Computed values

monoclinic CmPS3 (space group P21/c) by r2SCAN+rVV10 => formation energy -1.24 eV atom⁻¹
cubic PdAsS (space group P213) by DFT (r2SCAN) => V/N 17.9 Å³/atom; vs measured: volume = 17.56 Å³/atom (diffraction)
monoclinic BiZn23Fe3O30 (space group Cm) by r2SCAN+U => density ρ 5.84 g/cm^3, decomposition energy (negative if stable) 28 meV atom⁻¹
PtBe (space group P213) by DFT (r2SCAN) => calculated band gap 0.00 eV
rhombohedral CuTaF6 (space group R-3) by r2SCAN+U => density ρ 5.22 g/cm^3, decomposition energy (negative if stable) 24 meV atom⁻¹
monoclinic NaLaFeTcO6 (space group P21/m) by r2SCAN+U => compression modulus 166 GPa
NbCO4 (space group C2/m) by r2SCAN+rVV10 => V/N 15.2 Å³/atom
InTi3N5 (space group Pm) by DFT (r2SCAN) => density ρ 4.32 g/cm^3, decomposition energy (negative if stable) 77 meV atom⁻¹, cohesive energy 5.76 eV atom⁻¹, density of states at the Fermi level 0.27 per eV per atom
cubic tricobalt tetrasulfide (space group Fd-3m) by DFT (r2SCAN) => formation energy -0.54 eV atom⁻¹; vs measured: formation enthalpy = -359 kJ/mol (cubic, 298 K)
tetragonal Be15SiB2C6 (space group P-4m2) by hybrid DFT (HSE06) => calculated band gap 1.10 eV
Al3O4 (space group P1) by DFT (r2SCAN) => calculated band gap 0.00 eV
rhombohedral Hf4Nb2Mn7 (space group R-3m) by DFT (r2SCAN) => formation energy -0.12 eV atom⁻¹
trigonal K2LiIrH6 (space group P-3m1) by DFT (r2SCAN) => calculated band gap 3.66 eV
rhombohedral Mn2AlC (space group R-3m) by DFT-PBEsol => compression modulus 159 GPa
tetragonal Hf2Ge (space group I4/mcm) by DFT (r2SCAN) => V/N 19.2 Å³/atom
orthorhombic lithium aluminium hydride (space group P21212) by DFT (r2SCAN) => average H2 desorption energy for complete release 0.49 eV per molecule, total releasable H2 content by weight 10.62 %